Simulation summary

orthorhombic NaLaPb2O6 (Amm2, no. 38); MACE-MPA-0 (machine-learned potential); V/N: 16 Å³ per atom
monoclinic rubidium tantalate; PET-OMAD-S (machine-learned potential); V/N: 17 Å³ per atom [experimental value: volume 16.53 Å³/atom (diffraction)]
HfWO5 (Amm2); PET-OMAD-S (machine-learned potential); V/N: 14 Å³ per atom
rhombohedral Pb2Zn2SeTe3 (R3m, no. 160); PBE; V/N: 36 Å³ per atom
trigonal Cs4BiTaCl12 (P-3m1, no. 164); MACE-MPA-0 (machine-learned potential); V/N: 40 Å³ per atom
tetragonal Zr2GeSiO8 (I-4, no. 82); SevenNet-l3i5+D3(BJ) (machine-learned potential); V/N: 10 Å³ per atom
Ga3AlPAs3 (Pm); PBEsol; V/N: 22 Å³ per atom
tetragonal NaLaZr2O6 (P4/mmm, no. 123); PBEsol; V/N: 14 Å³ per atom
hexagonal niobium monocarbide (P-6m2, no. 187); MACE-MPA-0 (machine-learned potential); V/N: 12 Å³ per atom [experimental value: NbC (Fm-3m): volume 11.16 Å³/atom (diffraction)]
tetragonal zirconium oxysulfide, uniaxial strain ∥ [110]: -2%; r2SCAN; V/N: 14 Å³ per atom [experimental value: unstrained ZrOS (P213): volume 15.40 Å³/atom (diffraction)]
monoclinic In3AlN4 (Cm, no. 8); RPBE; V/N: 15 Å³ per atom
zinc-blende SiGe (F-43m); PW91; V/N: 22 Å³ per atom
InGa2Al2As5 (Cm); PBE; V/N: 25 Å³ per atom
Pb2SSe (Pmm2), -0.5% uniaxial strain along [010]; PET-OMAD-S (machine-learned potential) (remark: doubtful); V/N: 27 Å³ per atom
ZrNb3C4 (R-3m), +1% biaxial strain in the (0001) plane; CHGNet 0.3.0 (machine-learned potential); V/N: 12 Å³ per atom
rhombohedral RbClF2 (R-3m, no. 166); PBEsol+D3; V/N: 19 Å³ per atom
LaKO2 (P63/mmc); SevenNet-0 (machine-learned potential); V/N: 22 Å³ per atom [experimental value: LaKO2 (R-3m): volume 18.49 Å³/atom (diffraction)]
tetragonal KMgP (P4/nmm, no. 129); PET-OMat-S+D3(BJ) (machine-learned potential); V/N: 24 Å³ per atom
monoclinic In3Ag5O4 (C2/m, no. 12); MACE-MPA-0 (machine-learned potential); V/N: 20 Å³ per atom
tetragonal Ba3SnTi2O9 (P4/mmm, no. 123), at 8 GPa; PET-OMat-S (machine-learned potential); V/N: 13 Å³ per atom
ZrTi2SnS8 (C2/m), -1.5% uniaxial strain along [100]; GFN1-xTB (tight binding) (remark: doubtful: it relaxed to a cell whose proportions differ from the given one's by over 8%); V/N: 18 Å³ per atom
Sr2HfRuO6 (P4/mmm); PBEsol; V/N: 13 Å³ per atom
Pt2Ni2GeSi3 (Pm); PBE; V/N: 14 Å³ per atom
hexagonal RbCa4AsO3 (P-6m2, no. 187), uniaxial strain ∥ [0001]: +0.8%; PBE; V/N: 25 Å³ per atom
orthorhombic AuSn2Sb2 (C222, no. 21), uniaxial strain ∥ [100]: -2.25%; r2SCAN; V/N: 26 Å³ per atom
orthorhombic Mo2Se3Te (Imm2, no. 44), biaxial ε∥ = +1.5%, (010) plane; r2SCAN+D3(BJ); V/N: 22 Å³ per atom
eta-Cu2In (P6_3/mmc, no. 194), at 6 GPa; AM05; V/N: 14 Å³ per atom
monoclinic WMo3 (P2/m, no. 10), uniaxial strain ∥ [001]: -1.2%; r2SCAN; V/N: 16 Å³ per atom
Ba10InAl10Bi (Pmm2); MACE-MPA-0 (machine-learned potential); V/N: 33 Å³ per atom
tetragonal nickel titanium (P4/nmm, no. 129); LDA; V/N: 13 Å³ per atom [experimental value: TiNi (P21/m): volume 13.73 Å³/atom (diffraction)]
La2ScAlS6 (P4/mmm); r2SCAN; V/N: 22 Å³ per atom
GeSiO4 (P321); rigid-ion Morse (force field); V/N: 18 Å³ per atom